Relaxed structures from a DFT study of Cd on Zr's site in ZrO2 (P21/c)

They can include metastable forms and reference structures, such as a clean host or a free molecule. Learned potentials proposed many of the starting structures, and made any amorphous part.

A periodic cell (CdO48Zr23, charge +2), relaxed in HSE06 with forces of up to 0.30 eV/Å left:
72
Lattice="6.0144 -5.2253 -5.2696 6.0144 5.2253 -5.2696 3.4302 0 10.5104" pbc="T T T"
O 8.482 0.805 -7.081
Zr 10.182 -0.295 -6.79
Zr 7.322 2.381 -6.387
O 9.009 -1.875 -5.9
O 10.823 1.249 -5.316
O 6.128 3.79 -5.293
O 6.307 -1.319 -5.156
O 11.432 -1.245 -5.164
O 8.04 1.775 -4.42
Zr 10.027 -2.332 -4.125
Zr 9.733 2.862 -4.144
Zr 6.92 0.181 -3.753
Zr 12.12 0.248 -3.767
O 8.014 -3.158 -3.371
O 8.72 -0.851 -3.437
O 5.359 1.265 -2.772
O 10.536 1.361 -2.74
O 5.294 -3.923 -2.611
O 5.779 -1.358 -2.543
O 11.03 -1.306 -2.537
O 5.671 3.75 -2.47
O 8.039 -3.541 -2.123
O 12.939 0.998 -1.975
O 2.488 0.882 -1.793
O 7.714 0.874 -1.836
Zr 14.566 -0.255 -1.573
Zr 4.196 -0.199 -1.559
Zr 9.483 -0.106 -1.596
Zr 6.177 -2.808 -1.075
Zr 6.502 2.369 -1.147
O 8.053 -1.665 -0.871
O 3.044 -1.757 -0.797
O 8.182 3.616 -0.841
O 10.129 1.298 -0.151
O 4.915 1.287 -0.124
O 5.343 -1.278 0.097
O 10.427 -1.287 0.055
O 7.32 -3.675 0.487
O 12.493 1.627 0.745
O 7.277 1.714 0.742
Zr 8.967 -2.47 1.045
Zr 8.972 2.838 1.06
Cd 0.782 -0.014 1.466
Zr 6.096 0.225 1.481
Zr 11.21 0.206 1.49
O 7.741 -0.99 1.721
O 7.759 4.28 1.849
O 12.819 -1.014 1.894
O 2.736 -0.755 1.877
O 9.644 -3.901 2.412
O 9.639 1.33 2.452
O 4.581 1.365 2.486
O 10.056 -1.368 2.679
O 10.109 3.872 2.687
O 5.017 -1.34 2.762
O 6.871 0.9 3.362
Zr 3.535 -0.268 3.711
Zr 8.535 -0.215 3.701
Zr 10.698 -2.78 4.003
Zr 5.664 2.39 4.147
Zr 5.706 -2.836 4.159
O 7.382 -1.701 4.485
O 7.226 3.609 4.508
O 9.328 -3.91 5.056
O 9.204 1.187 5.107
O 4.068 1.26 5.084
O 4.553 -1.285 5.348
O 6.396 1.663 6.011
Zr 8.081 2.789 6.345
Zr 8.164 -2.44 6.352
Zr 5.219 0.17 6.763
O 6.896 -0.945 7.091

A periodic cell (CdO48Zr23, charge +2), relaxed in DD-RSH-CAM with forces of up to 0.31 eV/Å left:
72
Lattice="6.0144 -5.2253 -5.2696 6.0144 5.2253 -5.2696 3.4302 0 10.5104" pbc="T T T"
O 8.523 0.846 -7.103
Zr 10.23 -0.234 -6.795
Zr 7.32 2.38 -6.393
O 9.013 -1.861 -5.879
O 10.897 1.28 -5.338
O 6.112 3.79 -5.297
O 6.262 -1.293 -5.151
O 11.427 -1.237 -5.147
O 8.087 1.666 -4.495
Zr 10.096 -2.426 -4.196
Zr 9.754 2.81 -4.153
Zr 6.779 0.264 -3.781
Zr 12.103 0.262 -3.759
O 8.613 -0.912 -3.46
O 8.09 -3.185 -3.36
O 5.311 1.307 -2.788
O 10.512 1.311 -2.756
O 5.346 -3.87 -2.599
O 5.787 -1.302 -2.538
O 10.918 -1.339 -2.541
O 5.678 3.777 -2.462
O 8.056 -3.752 -2.202
O 12.929 0.995 -1.977
O 7.718 0.945 -1.928
O 2.488 0.903 -1.805
Zr 4.162 -0.215 -1.556
Zr 14.56 -0.245 -1.578
Zr 9.415 -0.161 -1.476
Zr 6.542 2.386 -1.167
Zr 6.309 -2.722 -1.068
O 3.01 -1.73 -0.772
O 8.111 -1.603 -0.814
O 8.18 3.626 -0.8
O 4.945 1.293 -0.146
O 10.116 1.278 -0.136
O 5.33 -1.28 0.102
O 10.475 -1.28 0.095
O 7.327 -3.657 0.515
O 12.493 1.624 0.739
O 7.297 1.682 0.714
Zr 8.944 -2.42 0.992
Zr 8.963 2.85 1.078
Cd 0.795 -0.027 1.45
Zr 6.138 0.194 1.487
Zr 11.218 0.217 1.518
O 7.735 -1.005 1.846
O 12.836 -0.984 1.916
O 2.723 -0.867 1.904
O 7.726 4.261 1.875
O 9.655 -3.882 2.387
O 4.612 1.308 2.449
O 9.659 1.347 2.468
O 10.062 -1.338 2.695
O 10.089 3.893 2.69
O 5.029 -1.38 2.768
O 6.88 0.922 3.359
Zr 3.555 -0.306 3.694
Zr 8.509 -0.24 3.716
Zr 10.699 -2.762 3.984
Zr 5.657 2.388 4.133
Zr 5.698 -2.862 4.163
O 7.346 -1.7 4.525
O 7.207 3.625 4.511
O 9.345 -3.891 5.047
O 4.085 1.252 5.044
O 9.183 1.218 5.106
O 4.54 -1.297 5.362
O 6.386 1.671 5.999
Zr 8.035 2.833 6.337
Zr 8.153 -2.442 6.365
Zr 5.201 0.19 6.756
O 6.887 -0.943 7.115
